First-principles data

According to GGA-PBEsol, rhombohedral Al4B3N6P (space group No. 160) has an average volume per atom of 9.4 Å3/atom.
According to GGA-PBEsol, In3Al4P4Sb3 (space group R3m) has an average volume per atom of 25.9 Å3/atom.
According to r²SCAN, tetragonal ReTa4 (space group No. 87) (under an applied pressure of 5 GPa) has an average volume per atom of 17.0 Å3/atom.
According to GGA-PBEsol, hexagonal InAu2Sb2 (space group No. 194) has an average volume per atom of 24.0 Å3/atom.
At the HSE06+D3 level, C8H12S4 (space group P-1) (at 3 GPa) shows an average volume per atom of 9.4 Å3/atom.
At the PET-OMat-S (machine-learned potential) level, GaInAl2N4 (space group C2/m) shows an average volume per atom of 9.9 Å3/atom.
According to r²SCAN, Ca2SiS4 (space group P21/m) has an average volume per atom of 22.3 Å3/atom.
According to GGA-PBEsol, hexagonal CrW4NbN6 (space group No. 187) (spin-paired calculation) has an average volume per atom of 9.8 Å3/atom.
At the EAM (force field) level, tetragonal Co3Fe4 (space group No. 139) shows an average volume per atom of 11.4 Å3/atom.
According to r²SCAN, orthorhombic AuAg5La4 (space group No. 38) has an average volume per atom of 26.2 Å3/atom.
Experimentally, TaTe2 (C2/m) has a volume of 26.32 Å³/atom (diffraction). At the rev-vdW-DF2 level, cubic TaTe2 (tantalum(IV) telluride) (space group No. 205) shows an average volume per atom of 26.7 Å3/atom.
At the r2SCAN+D3(BJ) level, trigonal SnTaHfTe6 (space group No. 156) shows an average volume per atom of 30.2 Å3/atom.